Simulation summary

We ran rVV10 on cubic MnGa₄ (space group Im3̄m) (+2% biaxial strain parallel to (111), zero out-of-plane strain) and found that its magnetic moment per atom is 0.0 Bohr magnetons per atom.

When trigonal TiSnS₄ (space group P3m1) (-3% biaxial strain parallel to (0001)) is calculated with rVV10, the calculated direct gap E_g,dir is 0.505 eV.

We ran rVV10 on Hf2TiS6 (space group P-3m1) (-1% biaxial strain in the (0001) plane) and found that its softest optical mode frequency at q = 0 (negative if unstable) is -73.42 cm^-1.

When trigonal Mg₂Zn₄S₃Te₃ (space group P3m1) is calculated with r2SCAN meta-GGA, the formation energy is -0.9 eV/atom.

We ran r2SCAN meta-GGA on rhombohedral Sr₂Pt₃Ge (space group R3̄m) and found that its electronic DOS in a window of about ±0.2 eV centered on the Fermi energy is 0.475 states/eV per atom, its arithmetic mean of the Voigt and Reuss shear moduli is 38.09 GPa, its aggregate Young's modulus Y (VRH) is 102.6 GPa, its elastic stiffness c11 is 189.2 GPa, its elastic stiffness c12 is 69.74 GPa and its elastic stiffness c13 is 77.93 GPa.

We ran DFT (PBEsol) on tetragonal Cu₂ScGaS₄ (space group I4̄) and found that its CBM effective mass is 0.78 m_e.

When orthorhombic LiSb₃O₄Cl₂ (space group Amm2) is calculated with PBE0, the θ_D from elastic constants is 299.4 K.

We ran DSH on tetragonal Ga₂AlP₃ (space group I4̄m2) (-0.75% biaxial strain parallel to (001)) and found that its calculated direct gap E_g,dir is 2.708 eV.

When D03 Fe₃Ge (+2.4% uniaxial deformation along [111]) is calculated with optB88-vdW, the magnetic moment per atom is 1.3 Bohr magnetons per atom. When unstrained Fe3Ge (Fm-3m) is measured, the saturation moment per atom is 1.323 μB (saturation magnetisation).

We ran PET-OMat-S (machine-learned potential) on InSb-IV (space group Cmcm) (remark: without LO-TO splitting) and found that its highest optical phonon frequency at Γ is 141 cm^-1. Experimentally, InSb (F-43m) has a highest zone-centre phonon of 179.5 cm⁻¹ (300 K, THz-TDS and far-FTIR reflectivity).

We ran HSE12s+SOC on tetragonal Mg₄PdGa (space group I422) and found that its electronic DOS in a window of about ±0.2 eV centered on the Fermi energy is 0.281 states/eV per atom.

When monoclinic Ag₂Sb₂O₇ (space group C2/m) is calculated with HISS, the electronic DOS in a window of about ±0.4 eV centered on the Fermi energy is 0.208 states/eV per atom.

When orthorhombic BaSeCl (space group Immm) is calculated with r2SCAN+rVV10 (remark: doubtful: it includes the strain energy of another functional's geometry), the formation energy is -2.3 eV/atom.

When orthorhombic ordered SnCl₁.₅Br₀.₅ (space group Cmcm) is calculated with DFT-LDA, the average volume per atom is 31 Å3/atom.

When rhombohedral CaSc₂SnO₆ (space group R3) is calculated with r2SCAN meta-GGA, the hole effective mass (harmonic mean over directions) is 2.681 m_e, the arithmetic mean of the Voigt and Reuss shear moduli is 74.78 GPa, the aggregate Young's modulus Y (VRH) is 194.6 GPa, the elastic stiffness c11 is 289.0 GPa and the elastic stiffness c12 is 138.1 GPa.

We ran DFT (PBEsol) on V6Pd2CuAu (space group Amm2) (-1% uniaxial strain along [001]) and found that its calculated band-gap energy is 0.0 eV.

We ran TM on orthorhombic HfV₃CN₃ (space group Amm2) (remark: doubtful: it includes the strain energy of another functional's geometry) and found that its formation energy is -1.1 eV/atom.

We ran DFT (PBEsol) on tetragonal Hf₂ZrCN₂ (space group I4mm) and found that its ρ(300 K) is 12 μΩ·cm.

We ran r2SCAN meta-GGA on orthorhombic ordered CaSi₀.₅Ge₀.₅O₃ (space group Pmc2₁) and found that its average volume per atom is 13 Å3/atom.

We ran r2SCAN+rVV10 on Nb2FePtSn2 (space group I-42d) and found that its calculated band-gap energy is 0.7 eV.

When rhombohedral CaAu₄Sb₂ (space group R3̄m) is calculated with HSE06 hybrid DFT, the electronic DOS in a window of about ±0.2 eV centered on the Fermi energy is 0.147 states/eV per atom.

When PbN3Cl (space group P21/m) (+0.8% uniaxial strain along [001]) is calculated with SG4, the calculated band-gap energy is 2.9 eV.

When HfPtSSe3 (space group P3m1) (+4.5% biaxial strain in the (0001) plane) is calculated with r2SCAN+D3(BJ), the calculated band-gap energy is 0.5 eV.

When rhombohedral ordered Cd₀.₂Zn₀.₈S (space group R3m) is calculated with PET-OMAD-S (machine-learned potential), the arithmetic mean of the Voigt and Reuss shear moduli is 29.12 GPa, the aggregate Young's modulus Y (VRH) is 76.89 GPa, the elastic stiffness c11 is 115.5 GPa, the elastic stiffness c12 is 49.67 GPa, the elastic stiffness c13 is 44.51 GPa and the elastic stiffness c33 is 134.2 GPa.

We ran PET-MAD-S 1.6 (machine-learned potential) on ZrTiSi2 (space group Pmn21) and found that its average volume per atom is 16 Å3/atom.

When tetragonal Sr₂AgMg (space group P4/mmm) is calculated with DFT-LDA, the electronic DOS in a window of about ±0.2 eV centered on the Fermi energy is 0.835 states/eV per atom.

When orthorhombic Ta₂NbV₃Mn₆ (space group Cmmm) (+3% biaxial strain parallel to (010)) is calculated with r2SCAN meta-GGA, the softest optical mode frequency at q = 0 (negative if unstable) is 113.0 cm^-1.

We ran HSE12s on rhombohedral HfTeH₂ (space group R3m) and found that its average volume per atom is 13 Å3/atom.

When TiCrNiAl (space group F-43m) (-2.4% uniaxial strain along [001]) is calculated with DFT-LDA, the electronic DOS in a window of about ±0.2 eV centered on the Fermi energy is 1.744 states/eV per atom, the Fermi-surface average of v_F is 1.557 10⁵ m/s, the spin polarization near the Fermi level is -53.66 % and the largest atomic spin magnetic moment is 2.366 μ_B.

We ran r2SCAN meta-GGA on Pd3PtGe4 (space group Pm) and found that its electronic DOS in a window of about ±0.2 eV centered on the Fermi energy is 0.250 states/eV per atom.

We ran r2SCAN+D3(BJ) on TeSbBr (space group P3m1) (on the lattice of TeAsBr) and found that its ⟨d_NN⟩ is 2.923 angstrom and its mean Sb-site bond distance (CN = 6) is 2.942 angstrom.

When monoclinic Sr₂P₂O₇ (space group C2/m) is calculated with r2SCAN+D4, the average volume per atom is 15 Å3/atom. In the lab, Sr2P2O7 (Pna21) shows a volume of 14.42 Å³/atom (diffraction).